| Crystal | Symmetry | System | Theory | Result | expt. |
|---|---|---|---|---|---|
| Mg2Ga2Te2Se3 | P-3m1, #164 | - | optPBE-vdW | elastic tensor component C44 10.06 GPa; Hill-averaged Poisson ratio 0.289 | - |
| FeZn3O4 | Amm2, #38 | magnetic configuration: parallel | PBEsol | cell volume per atom 11.9 Å^3/atom | - |
| zinc diiodide | - | freestanding sheet | WC | CBM effective mass 0.38 mₑ | - |
| BeO | P42/mnm | +3% biaxial strain in the (100) plane | mBEEF | cell volume per atom 7.4 Å^3/atom | unstrained BeO (P42/mnm): volume 6.97 Å³/atom (diffraction) |
| Mn5Ni6Si | Immm, #71 | - | PBEsol | cell volume per atom 11.5 Å^3/atom | - |
| MnNi2Al5 | I4/mmm | - | LDA | total magnetic moment per atom 0.28 Bohr magnetons per atom | - |
| SnCl3Br | Pmn2_1, #31 | - | HSE06+D3 | unit-cell edge length b 6.940 angstrom; unit-cell parameter c 6.586 angstrom; theoretical density 2.745 g cm⁻³; avg. NN distance rNN 2.321 angstrom; distance from chlorine to the closest atom in its first coordination shell 2.294 angstrom; longest Cl bond length in the first coordination shell 2.295 angstrom | - |
| Y4O3 | R-3m, #166 | under 4 GPa pressure | r2SCAN | DOS within ~0.2 eV of EF 0.415 states/eV per atom | - |